Calculated properties

NaInTe2 (I4/mcm) was studied in GGA-PBEsol, where its mean atomic volume equals 30 Å3/atom. Experimentally, it has a volume of 31.53 Å³/atom (diffraction).

Within GGA-PBE, rhombohedral Al4C3 (R-3m) (+1.5% biaxial strain in the (11-20) plane) is found to have a mean atomic volume of 12 Å3/atom. When unstrained Al4C3 (R-3m) is measured, the volume is 11.42 Å³/atom (diffraction).

Within PET-MAD-S 1.6 (machine-learned potential), In3GaSe4 (I-42m) is found to have a mean atomic volume of 27 Å3/atom.

fcc iron was studied in GGA-PBEsol (remark: not the ground state; doubtful), where its mean atomic volume equals 10 Å3/atom. Measurements on it find a volume of 11.58 Å³/atom (diffraction).

RuWO5 (P4/mmm) was studied in GGA-PBEsol, where its mean atomic volume equals 17 Å3/atom.

Within MACE-MPA-0 (machine-learned potential), Ba2ZrHfO6 (Fm-3m) is found to have a mean atomic volume of 15 Å3/atom.

alpha-germanium monosulfide was studied in rev-vdW-DF2, where its mean atomic volume equals 21 Å3/atom. In experiments on it, the volume is 20.54 Å³/atom (diffraction).

Within GGA-PBE, HFeS2 (Cmcm) (at 3 GPa) (remark: doubtful) is found to have a mean atomic volume of 14 Å3/atom.

Within SevenNet-l3i5 (machine-learned potential), L12 MnPt3 is found to have a mean atomic volume of 15 Å3/atom. Experimentally, MnPt3 (Pm-3m) has a volume of 14.80 Å³/atom (diffraction).

HfZr3S2Se6 (Pm) (+3% uniaxial strain along [010]) was studied in SevenNet-0+D3(BJ) (machine-learned potential), where its mean atomic volume equals 24 Å3/atom.

TaAg (Cmmm) was studied in r2SCAN meta-GGA, where its mean atomic volume equals 18 Å3/atom.

Within PET-OMat-S+D3(BJ) (machine-learned potential), sodium carbonate (C2/m) (+0.75% biaxial strain in the (001) plane) is found to have a mean atomic volume of 11 Å3/atom. Experiment gives unstrained Na2CO3 (C2/m) a volume of 11.56 Å³/atom (295 K, diffraction).

NaYBi6 (P4/mmm) (at 4.5 GPa) was studied in PET-OMAD-S (machine-learned potential), where its mean atomic volume equals 27 Å3/atom.

Within r2SCAN meta-GGA, Rb2FBr (P4/mbm) (+1% uniaxial strain along [100]) is found to have a mean atomic volume of 31 Å3/atom.

Within GGA-PBEsol, TiTaRuAl (Pmmm) is found to have a mean atomic volume of 15 Å3/atom.

Cu4V3Sn4 (Immm) was studied in GGA-PBE, where its mean atomic volume equals 18 Å3/atom.

NaLiS2 (P-6m2) was studied in GGA-PBEsol, where its mean atomic volume equals 19 Å3/atom.

antimony (I41/amd) was studied in DFT-LDA, where its mean atomic volume equals 28 Å3/atom. In experiments on Sb (R-3m), the volume is 30.21 Å³/atom (299 K, diffraction).

wurtzite SiGe (P63mc) was studied in GGA-PBEsol, where its mean atomic volume equals 21 Å3/atom.

Within MACE-MPA-0 (machine-learned potential), gallium nitride (P-6m2) is found to have a mean atomic volume of 10 Å3/atom. When GaN (P63mc) is measured, the volume is 11.52 Å³/atom (diffraction).

Mo4S5Se3 (P3m1) (+1% biaxial strain in the (0001) plane) was studied in PET-MAD-S 1.6+D3(BJ) (machine-learned potential), where its mean atomic volume equals 19 Å3/atom.

Within r²SCAN+rVV10, zincblende indium nitride is found to have a mean atomic volume of 16 Å3/atom. As measured, InN (P63mc) has a volume of 15.39 Å³/atom (diffraction).

ZrSn2 (Fddd) was studied in GGA-PBEsol, where its mean atomic volume equals 22 Å3/atom.

Within GFN1-xTB (tight binding), Ti8N5 (P-4m2) (+1.5% biaxial strain in the (100) plane) is found to have a mean atomic volume of 11 Å3/atom.

CuAu-I ordered InGaAs2 (P-4m2) was studied in GGA-PBEsol, where its mean atomic volume equals 25 Å3/atom.

Within r2SCAN meta-GGA, cubic cesium germanium bromide (Pm-3m) is found to have a mean atomic volume of 34 Å3/atom.

ReGa2 (P63/mmc) was studied in PET-OMat-S (machine-learned potential), where its mean atomic volume equals 17 Å3/atom.

VNb2CN2 (P-3m1) was studied in MACE-MPA-0 (machine-learned potential), where its mean atomic volume equals 10 Å3/atom.

Cs4CdNi3F12 (R-3m) (+1.2% biaxial strain in the (0001) plane) was studied in PET-OMat-S+D3(BJ) (machine-learned potential), where its mean atomic volume equals 17 Å3/atom. In the lab, unstrained Cs4CdNi3F12 (R-3m) shows a volume of 16.70 Å³/atom (diffraction).

Within r2SCAN meta-GGA, half-Heusler yttrium palladium bismuthide (F-43m) is found to have a mean atomic volume of 25 Å3/atom.

GdPt5 (P6/mmm) was studied in PET-OMat-S (machine-learned potential), where its mean atomic volume equals 18 Å3/atom.

MoVS4 (P-6m2) (+3% biaxial strain in the (0001) plane) was studied in PBE+D3(BJ), where its mean atomic volume equals 18 Å3/atom.